First-principles data

| formula | space group | system | observed | method | volume per atom [Å3/atom] |
|---|---|---|---|---|---|
| Ru3Al | Fm-3m | under 12 GPa pressure | - | PBEsol | 13.0 |
| WMoP2Br2 | P-6m2 | under 1 GPa pressure | - | rev-vdW-DF2 | 18.4 |
| WMoO6 | P4/nmm | biaxially strained by +3% in the (001) plane | - | PBEsol | 14.5 |
| Y2ZnSe4 spinel | - | - | - | PBEsol | 26.1 |
| ReO3-type WO3 | - | -1% strain applied along the [110] axis | unstrained WO3 (P21/c): volume = 13.24 Å³/atom (diffraction) | PBE | 13.8 |
| InS | R3m | - | InS (Pnnm): volume = 23.29 Å³/atom (diffraction) | MACE-MPA-0+D3(BJ) (machine-learned potential) | 27.0 |
| Si2CGe | R3m | - | - | SevenNet-0 (machine-learned potential) | 14.8 |
| Cs2S3 | Cmc21 | - | volume = 34.21 Å³/atom (diffraction) | r2SCAN | 35.1 |
| diamond (C) | - | biaxially strained by +0.75% in the (111) plane | unstrained C (Fd-3m): volume = 5.67 Å³/atom (293 K, diffraction) | non-SCC DFTB (tight binding) | 5.8 |
| SiGe | P63/mmc | +1.2% uniaxial strain along [11-20] | - | Tersoff (force field) | 21.4 |
| RuRh2CoAl4 | P4mm | biaxially strained by -1.5% in the (001) plane | - | r2SCAN | 12.5 |
| Ga4AlNAs4 | R3m | - | - | PBEsol | 20.4 |